the study of doping limits (r2SCAN, against HSE06's band edges) gives rhombohedral Cd$_{2}$Li$_{2}$S$_{3}$ (R-3m) a lowest Fermi level attainable by p-type doping, referenced to the VBM of 0.49 eV, an E$_{C}$ − E$_{F}$ at the n-type doping limit of 0.75 eV and a lower of the two doping limits, each measured into the gap from its band edge of 0.49 eV.

HSE06 gives Sr5GeTe3 (Cmcm) a calculated minimum vertical gap between the valence and conduction bands of 0.74 eV and a calculated band gap with SOC of 0.62 eV.

r2SCANh gives triclinic InCd$_{16}$Ge$_{8}$Si$_{8}$P$_{31}$ (P1) a calculated bandgap of 0.76 eV.

r2SCAN gives orthorhombic GeNb$_{2}$Mo$_{4}$S$_{12}$ (Pnnm) a calculated band gap with SOC of 0.73 eV.

r2SCAN predicts that rhombohedral IrYH$_{6}$ (R-3m) has a shear modulus μ of 49 GPa and a Young's modulus E of 123 GPa.

the study of doping limits (r2SCAN, against HSE06's band edges) predicts that orthorhombic CuHoBaS$_{3}$ (Cmcm) has an E$_{C}$ − E$_{F}$ at the n-type doping limit of 0.34 eV and a lowest Fermi level attainable by p-type doping, referenced to the VBM of -0.42 eV.

r2SCAN+rVV10 predicts that Sr3BiN (Pm-3m) has a crystal density of 5.74 g/cm³, an energy relative to competing phases of -173 meV atom⁻¹ and a cohesive energy E$_{c}$ of 3.75 eV atom⁻¹.

HSE06 gives monoclinic La$_{2}$O$_{3}$ (C2/m) a calculated bandgap of 4.32 eV. In the lab, La2O3 (P-3m1) shows a band gap of 5.5 eV (optical edge).

r2SCAN gives Pt4Al3Ge4 (R-3m) a crystal density of 10.23 g/cm³, an energy relative to competing phases of 58 meV atom⁻¹, a cohesive energy E$_{c}$ of 5.09 eV atom⁻¹ and a DOS at E$_{F}$ of 0.20 per eV per atom.

r2SCAN gives tetragonal Al$_{3}$YS$_{6}$ (P4/ncc) a shear modulus μ of 23 GPa and a Young's modulus E of 56 GPa.

r2SCAN gives Ti2MnCo3 (R-3m) a shear modulus μ of 73 GPa and a Young's modulus E of 189 GPa.

HSE06+D3 predicts that monoclinic NaAs$_{4}$S$_{6}$Br (C2/m) has a calculated minimum vertical gap between the valence and conduction bands of 2.41 eV, a calculated band gap with SOC of 2.17 eV, a crystal density of 3.40 g/cm³ and an energy relative to competing phases of 78 meV atom⁻¹.